Simulation summary

* NiGa in P213, No. 198: the RPA on formation and cohesion (on PBEsol's orbitals) RPA formation energy -0.40 eV per atom; vs experimental value: NiGa (Pm-3m): formation enthalpy -89.81 kJ/mol, or -0.4654 eV/atom (powder, 298 K, direct synthesis calorimetry)
* Zr2Al3C4 in P-6m2, No. 187: DFT-r2SCAN enthalpy of formation -0.45 eV per atom